Calculated properties

Formula; Space group; Method; Atomic volume [Å³ per atom]; measured
NaIn2F7; C2; DFT (r2SCAN); 12.2; -
La2Hf5O13; P1, no. 1; DFT (r2SCAN); 12.5; -
Pd6BeTl2; Fm-3m, no. 225; DFT (r2SCAN); 15.9; -
NiMnO2; Fd-3m, no. 227; r2SCAN+U; 10.0; -
TiVMo2O6; R3, no. 146; r2SCAN+U+rVV10; 11.1; -
cobalt metagermanate (CoGeO3); P-31c, no. 163; r2SCAN+U; 10.0; CoGeO3 (C2/c): volume 11.11 Å³/atom (diffraction)
NaYF4; Pmn21; DFT (PBE); 13.2; -
cesium chromium trichloride (CsCrCl3); Pm-3m, no. 221; r2SCAN+rVV10; 25.0; CsCrCl3 (P63mc): volume 28.38 Å³/atom (diffraction)
SrAu3In3; Pmmn, no. 59; DFT (r2SCAN); 23.5; -
TlCa2MnO5; Ima2, no. 46; r2SCAN+U; 12.7; -
Mn2V2O9; Immm, no. 71; r2SCAN+U; 11.7; -
L21 Co2TaGa; -; DFT (PBE); 13.2; volume 12.99 Å³/atom (diffraction)
SrS3; Aea2; DFT (PBE); 25.7; -
Sr2Mn2SbAs3; Imm2, no. 44; DFT (r2SCAN); 24.5; -
KNi2F8; P-1, no. 2; r2SCAN+rVV10; 13.4; -
CsIr2SbAs; P4/nmm, no. 129; DFT (r2SCAN); 26.1; -